Calculated properties

When Sr3Sb2O8 (R-3m) is calculated with HSE06 hybrid DFT, the mean atomic volume is 16.0 A^3/atom. We ran r2SCAN meta-GGA on wurtzite lithium bromide (P6_3mc) (at 4.5 GPa) and found that its mean atomic volume is 21.7 A^3/atom. In experiments on LiBr (Fm-3m) at ambient pressure, the volume is 20.81 Å³/atom (diffraction). When NaInGa4Se8 (P-42m) is calculated with r2SCAN meta-GGA, the mean atomic volume is 27.4 A^3/atom. We ran MACE-MPA-0 (machine-learned potential) on Ca2MnBiO6 (C2/m) (-1.6% uniaxial strain along [010]) and found that its mean atomic volume is 13.0 A^3/atom. We ran r2SCAN meta-GGA on Nb4W2Mo3 (P-3m1) and found that its mean atomic volume is 16.7 A^3/atom. We ran GGA-PBEsol on K4BeAsP (R3m) and found that its mean atomic volume is 32.4 A^3/atom. We ran PET-OMat-S (machine-learned potential) on V4Mo3Co (P4/mmm) and found that its mean atomic volume is 13.9 A^3/atom. When In3TiSn2O6 (C2/m) (C2/m order with 56% unlike pairs) is calculated with MACE-MPA-0 (machine-learned potential), the mean atomic volume is 15.9 A^3/atom.